Simulation summary

CdS (P63mc), -0.5% biaxial strain in the (10-10) plane
functional: SevenNet-l3i5 (machine-learned potential)
energy relative to the unstrained structure: 0.286 meV per atom
average of the two in-plane principal stresses (tension taken as positive): -0.349 GPa

PtCu2Al intermetallic (Cmmm)
functional: RPBE
remark: doubtful: it includes the strain energy of another functional's geometry
E_form: -0.32 eV per atom

Bi2OSI2 (P-4m2)
functional: PBE+D3(BJ)
harmonic mean of the directional hole effective masses: 0.880 m₀

CuZnSn2O6 (R3), at 4 GPa
functional: HSE
computed energy gap: 0.00 eV

nickel disilicide (Fm-3m)
functional: LAK
mean atomic volume: 13.3 Å³/atom
experimental value: volume = 13.17 Å³/atom (diffraction)

PbAl2HfO6 (P4/mmm)
functional: HSE06@PBE
computed smallest valence-to-conduction band gap at the same k-point: 4.119 eV

AlCo3 intermetallic (P-6m2)
functional: r²SCAN
magnetization M: 1.25 μB per atom

GaAl2PAs2 (Cm), -2.25% biaxial strain in the (001) plane
functional: GGA-PBEsol
me*: 0.33 m₀

sodium yttrium tetrafluoride (R-3m)
functional: SevenNet-0 (machine-learned potential)
Voigt–Reuss–Hill shear modulus: 28.47 GPa
isotropic Young's modulus in the Voigt–Reuss–Hill (VRH) scheme: 71.89 GPa
second-order elastic constant C11: 120.5 GPa
second-order elastic constant C12: 45.39 GPa
second-order elastic constant C13: 24.26 GPa
second-order elastic constant C33: 60.11 GPa

tin vanadium sulfide SnVS4 (P-6m2)
functional: PBE+D3(BJ)
mean atomic volume: 18.9 Å³/atom

magnesium metatitanate (P4mm)
functional: vdW-DF
mean atomic volume: 13.2 Å³/atom
experimental value: MgTiO3 (R-3): volume = 10.25 Å³/atom (diffraction)

ordered Mg0.5Zn0.5O (P3m1)
functional: r²SCAN
harmonic mean of the directional hole effective masses: 1.280 m₀

Ga4In3As3Sb4 (R3m)
functional: PET-OMAD-S (machine-learned potential)
mean atomic volume: 28.4 Å³/atom

tungsten cobalt silicide WCoSi (Amm2), -0.8% uniaxial strain along [010]
functional: PET-OMAD-S (machine-learned potential)
mean atomic volume: 12.0 Å³/atom

CoBC (P-6m2)
functional: LAK
mean density of states in a window of roughly ±0.2 eV centred on EF: 0.376 states/eV per atom
average band velocity magnitude at EF: 2.993 10⁵ m/s
spin polarization P close to the Fermi level: -85.25 %
largest atomic spin magnetic moment: 1.917 μB

YRu2P2 (I4/mmm), +2% uniaxial strain along [001]
functional: r²SCAN+SOC
mean atomic volume: 15.8 Å³/atom